crystal; space group; system; method; result; experiment
Sc₃Co₂Ga₉; Immm; -; r2SCAN; "shear modulus 70 GPa; Young's modulus 172 GPa"; -
spinel MgV₂O₄; -; -; r2SCAN; volume 10.6 Å³ per atom; volume = 10.66 Å³/atom (diffraction)
hexagonal MoTe₂; -; -; a photovoltaic cell's simulation (drift-diffusion, with HSE06's gap and AMSET on r2SCAN's bands); "cell efficiency under the laser at 520 nm 24.0 %; fill factor under the laser at 520 nm 79 %; short-circuit current per watt under the laser at 520 nm 418 mA/W; open-circuit voltage under the laser at 520 nm 0.73 V"; -
YPt2Si2; P4/nmm; -; r2SCAN; bulk modulus 167 GPa; -
Ba₃Si₄P₆; P2₁/m; -; DD-r2SCANH with spin-orbit coupling; excess of the least direct gap over the band gap by DD-r2SCANH 0.00 eV; -
ZnAs₂; P2₁/c; (100) slab; r2SCAN+rVV10; ionization potential 4.57 eV; -
Al₂S₃; R-3c; -; r2SCAN; "shear modulus 60 GPa; Young's modulus 151 GPa"; -
CaBeSi₂Sb₄; I-4; -; r2SCAN; net moment 0.00 μB per atom; -